DFT (PBE) gives WTaIrPt in Pmm2 (at 8 GPa) a V/N of 15.4 A^3/atom.

PBE+D3(BJ) predicts that rock salt zinc monoxide in Fm-3m, no. 225 (+1.5% biaxial strain in the (001) plane) has a V/N of 10.0 A^3/atom. Measurements on unstrained ZnO (P63mc) find a volume of 11.90 Å³/atom (298 K, diffraction).

MACE-MPA-0 (machine-learned potential) predicts that ordered Co<sub>2</sub>Si<sub>0.5</sub>Ge<sub>0.5</sub> in P-6m2, no. 187 has a V/N of 11.3 A^3/atom.

DFT-LDA predicts that diamond-cubic Ge in Fd-3m has a V/N of 21.9 A^3/atom. Experiment gives it a volume of 22.64 Å³/atom (298 K, diffraction).

DFT (PBEsol) predicts that CdIn2Se4 in P-42m has a V/N of 28.3 A^3/atom.

DFT (PBEsol) predicts that ordered Ge<sub>0.25</sub>Si<sub>0.75</sub>O<sub>2</sub> in P3m1, no. 156 has a V/N of 18.0 A^3/atom.

SevenNet-0 (machine-learned potential) predicts that erniggliite (Tl<sub>2</sub>As<sub>2</sub>SnS<sub>6</sub>) has a V/N of 27.0 A^3/atom. Measurements on it find a volume of 25.17 Å³/atom (diffraction).

PET-OMAD-S (machine-learned potential) gives Li2MgSb in P4/mmm a V/N of 19.3 A^3/atom.

DFT-LDA predicts that MgLu<sub>2</sub>O<sub>4</sub> in I4/mmm, no. 139 (at 6 GPa) has a V/N of 10.5 A^3/atom.

SevenNet-0 (machine-learned potential) predicts that hafnium germanate in Cmmm, no. 65 has a V/N of 11.2 A^3/atom. In the lab, HfGeO4 (I41/a) shows a volume of 10.34 Å³/atom (diffraction).

optB88-vdW gives PtCd<sub>2</sub>Zn in P4/mmm, no. 123 (-2% uniaxial strain along [001]) a V/N of 18.6 A^3/atom.

PBE+D3(BJ) gives TaWS<sub>2</sub>Se<sub>2</sub> in P-6m2, no. 187 a V/N of 19.3 A^3/atom.

DFT (PBEsol) predicts that Ag2PdSn in Pm (-3% uniaxial strain along [001]) has a V/N of 17.1 A^3/atom.

DFT (PBE) predicts that ordered Sr<sub>3</sub>Si<sub>0.5</sub>Ge<sub>0.5</sub>O in Pmma, no. 51 has a V/N of 26.3 A^3/atom.

PET-OMat-S (machine-learned potential) predicts that In<sub>5</sub>GaAs<sub>6</sub> in P3m1, no. 156 has a V/N of 28.7 A^3/atom.

DFT (PBEsol) gives VFePd<sub>3</sub>Ni<sub>3</sub> in P-4m2, no. 115 a V/N of 12.4 A^3/atom.

revPBE gives LaNbO4 in P-4m2 a V/N of 13.1 A^3/atom. Measurements on LaNbO4 (C2/c) find a volume of 13.95 Å³/atom (diffraction).

PBE+D3(BJ) gives ordered VS<sub>0.5</sub>Se<sub>1.5</sub> in P-3m1, no. 164 a V/N of 18.5 A^3/atom.

DFT (PBE) predicts that TaVO<sub>5</sub> in I4mm, no. 107 has a V/N of 17.4 A^3/atom. In experiments on TaVO5 (Pnma), the volume is 16.19 Å³/atom (diffraction).

PET-OMat-S (machine-learned potential) predicts that Co2Ag2Al3 in Cm (+1% uniaxial strain along [001]) has a V/N of 14.8 A^3/atom.

rigid-ion Morse (force field) gives MgZn<sub>2</sub>O<sub>3</sub> in Cm, no. 8 (Cm order with 50% unlike pairs) a V/N of 11.8 A^3/atom.

DFT (PBEsol) gives VMoCo<sub>2</sub>Si<sub>2</sub> in Pmn2<sub>1</sub>, no. 31 (+0.75% biaxial strain in the (001) plane) a V/N of 12.1 A^3/atom.

SCAN gives Th<sub>2</sub>BiN<sub>2</sub> in I4/mmm, no. 139 a V/N of 23.2 A^3/atom. As measured, Th2BiN2 (I4/mmm) has a volume of 22.62 Å³/atom (diffraction).

DFT (PBE) gives Hf<sub>2</sub>Ti<sub>2</sub>VSi<sub>3</sub> in Pm, no. 6 a V/N of 16.5 A^3/atom.